DFT results

1. CaCoCrO4 in Pnma: PBE+U magnetic moment per atom 0.0 μB per atom
2. Zr2TiMoSi8 in P2: PET-OMat-S (machine-learned potential) cell volume per atom 15 A^3/atom
3. ordered Hg0.25Zn0.75O in P3m1: SevenNet-0 (machine-learned potential) (remark: without LO-TO splitting) ω_max(Γ) 533 cm-1
4. cubic BaTiO3 in Pm-3m, +4.5% uniaxial strain along [001], other dimensions held: r²SCAN computed E_gap 2.1 eV [experiment: unstrained BaTiO3 (Pm-3m): band gap = 3.41 eV (thermal gap from high-temperature equilibrium conductivity (above 600 C), conductivity minimum vs PO2)]
5. IrAg2CuAl2 in P-4m2: revPBE cell volume per atom 19 A^3/atom
6. beta-Ge3N4 in P63/m, +2% biaxial strain in the (0001) plane: PBEsol computed minimum vertical band gap 1.216 eV
7. CaPbPt3O8 in R3m, uniaxial ε_[11-20] = +3%, ε⊥ = 0: PET-OMat-S (machine-learned potential) elastic strain energy 8.395 meV per atom, uniaxial normal stress (compression negative) 6.086 GPa
8. CuIn2SnO6 in P-6m2, in the CdIn2SnO6 lattice: PBEsol (remark: doubtful) spin polarization near the Fermi level 11.83 %
9. Co4B3 in C2/c, uniaxial strain ε = +0.5% along [001]: PBE maximum first-shell bond length around cobalt 2.235 Å, mean ε_trans -0.147 %
10. InGaAlP3 in Cm: PBE0@PBE computed E_gap 2.9 eV
11. Pb5STe4 in I4/mmm: PET-OMAD-S (machine-learned potential) Voigt–Reuss–Hill shear modulus 19.94 GPa, Hill Young's modulus EH 51.53 GPa, c11 68.07 GPa, c12 48.88 GPa, c13 5.19 GPa, c33 117.0 GPa
12. Pt2Au2CdGe in P-6m2: PET-OMat-S (machine-learned potential) cell volume per atom 17 A^3/atom
13. NaAgCl2 in P-3m1, (0001) plane strained biaxially by -2.25%, remaining dimensions unchanged: PBE (remark: doubtful) orientationally averaged effective hole mass (harmonic average) 1.323 m₀
14. cubic SrHfO3 in Pm-3m: LDA (remark: doubtful: it includes the strain energy of another functional's geometry) ΔE (vs. Cmcm phase) 41.35 meV per atom
15. HfZrS4 in P-3m1, +0.8% biaxial strain in the (0001) plane: HSEsol computed minimum vertical band gap 2.183 eV
16. Ti2MoPt in Fm-3m: r²SCAN enthalpy of formation -0.7 eV/atom
17. TaVO5 in I4mm, at p = 8 GPa: PBEsol computed minimum vertical band gap 0.265 eV
18. Ta3Co8Al in R3m, at p = 5 GPa: PBE near-Fermi-level density of states (DOS, window half-width ≈ 0.4 eV) 1.300 states/eV per atom, spin polarization near the Fermi level -19.55 %, maximum spin magnetic moment on a single atom 0.447 Bohr magnetons
19. phase III sodium sulfate: PBE lowest zone-center optical phonon frequency (negative if imaginary) 41.40 cm-1
20. PbSi2Ge3 in Cm: MACE-MPA-0 (machine-learned potential) compression modulus 54 GPa
21. c-boron nitride: MS2 total energy per atom referenced to the wurtzite (B4) structure -19.17 meV per atom
22. CuAlO2 in P3m1: SevenNet-0 (machine-learned potential) cell volume per atom 11 A^3/atom [experiment: CuAlO2 (R-3m): volume = 10.04 Å³/atom (diffraction)]
23. Zr4CP4 in I4/mmm, biaxial ε∥ = -0.75%, (001) plane: SevenNet-0 (machine-learned potential) (remark: without LO-TO splitting) ω_max(Γ) 366 cm-1
24. NaSnP in P6_3mc, biaxial ε∥ = +3%, (10-10) plane: PET-OMAD-S (machine-learned potential) elastic strain energy 8.477 meV per atom, average of the two in-plane principal stresses (tension taken as positive) 1.726 GPa
25. ordered W0.5Mo0.5Te2 in P-6m2, at p = 4.5 GPa: GW (G0W0 from PBE) computed minimum vertical band gap 1.171 eV
26. Cs2Tl2Br3Cl3 in Fmm2, +0.8% uniaxial strain along [010]: r²SCAN elastic strain energy 0.172 meV per atom, uniaxial normal stress (compression negative) 0.259 GPa
27. TaVCN in P4/mmm: r²SCAN cell volume per atom 10 A^3/atom
28. cubic cesium lead bromide, uniaxial strain ε = -1.5% along [110]: PBEsol cell volume per atom 40 A^3/atom [experiment: unstrained CsPbBr3 (Pm-3m): volume = 40.45 Å³/atom (diffraction)]
29. tungsten triselenide in P4/nmm: PET-OMAD-S (machine-learned potential) (remark: doubtful: it relaxed to a cell whose proportions differ from the given one's by over 8%) cell volume per atom 32 A^3/atom
30. AgCu in P3m1: PBEsol enthalpy of formation 0.1 eV/atom
31. Bi2Se2Te, ultrathin sheet: LDA valence band maximum below the vacuum level 6.1 eV
32. ordered Mg0.5Zn0.5O in Pmc2_1, uniaxial strain ε = +2% along [100]: r²SCAN cell volume per atom 12 A^3/atom